First-principles data

## BaSr$_5$O$_2$S$_4$ (space group Cm, #8)
LDA results
remark: doubtful: it includes the strain energy of another functional's geometry
heat of formation: -2.46 eV atom⁻¹

## BaO4Br2 (space group Ccce)
rVV10 results
volume: 19.0 A^3/atom

## Nb$_3$Mo$_2$WB$_6$ (space group C2, #5)
MACE-MPA-0 (machine-learned potential) results
lowest q = 0 optical phonon frequency ν$_{opt}$ (minus sign if imaginary): 141.9 cm^-1

## Na$_2$HgTe$_2$ (space group I4/mmm, #139)
r2SCAN results
remark: doubtful
reciprocal of the direction-averaged inverse hole effective mass: 0.775 m0

## AlAs, (001) plane strained biaxially by +1.5%
DD-RSH-CAM results
computed bandgap energy: 1.97 eV
measured: unstrained AlAs (F-43m): band gap = 2.15 eV (300 K)

## Mg$_2$SeTe (space group P3m1, #156)
vdW-DF3-opt2 results
remark: without LO-TO splitting
highest phonon wavenumber at q = 0 (without LO–TO splitting): 291 cm^-1

## α-SrSiO$_3$ (space group C2/c, #15)
rigid-ion Morse (force field) results
volume: 15.4 A^3/atom
measured: volume = 14.92 Å³/atom (293 K, diffraction)

## LaMnFeGe$_2$ (space group I$\bar{4}$m2, #119)
PET-OMat-S (machine-learned potential) results
heat of formation: -0.48 eV atom⁻¹